DFT results

Li<sub>2</sub>GeO<sub>3</sub> (lithium metagermanate) [Imm2]; r²SCAN+D3(BJ)-ATM; calculated smallest valence-to-conduction band gap at the same k-point: 3.768 eV [experiment: Li2GeO3 (Cmc21): optical gap = 6.0 eV]
intermetallic TaPt<sub>7</sub> [C2/m]; GFN1-xTB (tight binding) (remark: without LO-TO splitting); highest-frequency Γ mode without LO–TO splitting: 164 cm⁻¹
ordered HgS<sub>0.25</sub>Se<sub>0.5</sub>Te<sub>0.25</sub> [P-4m2], constrained to the Cd<sub>4</sub>SSe<sub>2</sub>Te lattice; HSE06 hybrid DFT (remark: doubtful: the k-mesh, or the interpolation on it, may be too coarse); calculated smallest valence-to-conduction band gap at the same k-point: 0.159 eV
Bi3SbTe6 [R-3m], R-3m order with 0% unlike pairs; MACE-MPA-0 (machine-learned potential) (remark: doubtful: it includes the strain energy of another functional's geometry); ΔE relative to the R3m configuration: 0.255 meV per atom
Mn2PtPdNi2 [P4/mmm]; DFT (PBEsol); DOS near E<sub>F</sub> (about ±0.2 eV): 1.042 states/eV per atom; DOS spin polarization near E<sub>F</sub>: -18.39 %; Hill-averaged shear modulus G<sub>H</sub>: 64.95 GPa; Hill-averaged Young's modulus: 174.1 GPa; stiffness matrix element C11: 277.6 GPa; stiffness matrix element C12: 112.7 GPa
UTi2 [Fd-3m]; DFT (PBEsol); Θ<sub>D</sub> (elastic): 236.5 K
intermetallic Sr<sub>2</sub>AuZn [P2<sub>1</sub>/m]; r²SCAN-L; DOS near E<sub>F</sub> (about ±0.2 eV): 0.723 states/eV per atom
H<sub>4</sub>MnAs<sub>3</sub>NS<sub>6</sub> [R3]; HISS; magnetic moment: 0.33 μB/atom
ordered InSe<sub>0.5</sub>S<sub>0.5</sub> [P-6m2], +2% (0001) biaxial strain; r²SCAN+D4; calculated electronic band gap: 0.64 eV
barium gallium oxide (BaGaO<sub>3</sub>) [Pm-3m]; r2SCAN meta-GGA (remark: doubtful: two programs disagree under PBEsol); density: 6.591 g/cm3
intermetallic Ba<sub>2</sub>Li<sub>6</sub>In [P-3m1], under uniaxial strain of -1.5% in the [0001] direction; r2SCAN meta-GGA (remark: doubtful: the k-mesh, or the interpolation on it, may be too coarse); mean nearest-neighbour distance: 3.128 Å; shortest Li–X distance (X in the first shell): 2.996 Å
LiZnCdGaSe<sub>4</sub> [I-4], under biaxial strain of +2.25% in the (110) plane, other dimensions fixed; HSE06 hybrid DFT; calculated electronic band gap: 2.32 eV
Si<sub>3</sub>CGe<sub>2</sub> [P-4m2]; PBEsol+D3(BJ) (remark: doubtful: it includes the strain energy of another functional's geometry); formation energy per atom: 0.27 eV atom⁻¹
NiAl<sub>3</sub> (nickel trialuminide) [Pmmm], -1.6% (001) biaxial strain; WC; calculated electronic band gap: 0.00 eV [experiment: unstrained NiAl3 (Pnma): band gap = 0 eV (metallic, no gap)]
Cd2Mg2SeTe3 [P3m1]; DFT (PBEsol); volume per atom: 31.8 A^3/atom
K<sub>3</sub>AsP<sub>2</sub> [C2/c]; r2SCAN meta-GGA (remark: doubtful); m<sub>h</sub>* (harmonic average over directions): 2.232 m0
Li3AuCl4 [R3m]; WC; volume per atom: 21.3 A^3/atom
intermetallic Sr<sub>4</sub>Ag<sub>3</sub>Sn [Pmm2], under biaxial strain of +3% in the (001) plane, other dimensions fixed; r2SCAN meta-GGA; DOS near E<sub>F</sub> (about ±0.2 eV): 0.701 states/eV per atom; average in-plane stress (tensile positive): 1.868 GPa
NbO<sub>2</sub> (niobium dioxide) [Pa-3]; r2SCAN meta-GGA; formation energy per atom: -2.61 eV atom⁻¹ [experiment: Nb2O4 (I41/a): formation enthalpy = -387.8 kcal/mol (298 K)]
rutile-type zirconia; DFT (PBEsol); density: 5.356 g/cm3; mean nearest-neighbour distance: 2.098 Å; a: 4.854 Å; unit cell dimension c: 3.243 Å; average nearest-neighbor distance at the 6-coordinate Zr site: 2.099 Å [experiment: ZrO2 (phase not stated): density = 6.1 g/cm³ (ceramic, approximate value)]
intermetallic Mn<sub>2</sub>Rh<sub>5</sub>Cu [I4/mmm], pressure: 16 GPa; DFT (PBEsol) (remark: not the ground state); a: 5.212 Å; unit cell dimension c: 7.202 Å; density: 11.68 g/cm3; mean nearest-neighbour distance: 2.576 Å; shortest Cu–X distance (X in the first shell): 2.576 Å; maximum distance from Cu to its first-shell neighbors: 2.606 Å
intermetallic NiRhAl<sub>2</sub> [Imm2], constrained to the NiAgAl<sub>2</sub> lattice; MS-PBEl; DOS near E<sub>F</sub> (about ±0.2 eV): 0.633 states/eV per atom; average electron speed at the Fermi level: 3.887 10⁵ m/s
Ga2Al2As3Sb [R3m]; GFN1-xTB (tight binding) (remark: without LO-TO splitting); highest-frequency Γ mode without LO–TO splitting: 390 cm⁻¹
ordered Zr<sub>2.5</sub>Ti<sub>0.5</sub>GaC [Amm2]; r²SCAN+SOC; calculated electronic band gap: 0.00 eV